Crystal & Symmetry & Case & Theory & Result & experiment \\
\hline
YScN2 & P4/nmm & (100) surface, 10.1 Å film & PET-MAD-S 1.6+D3(BJ) (machine-learned potential) & surface energy 2.69 J/m² & - \\
ThIr3B2 & P6/mmm & - & r²SCAN & volume 13.9 Å³ per atom & volume = 13.84 Å³/atom (diffraction) \\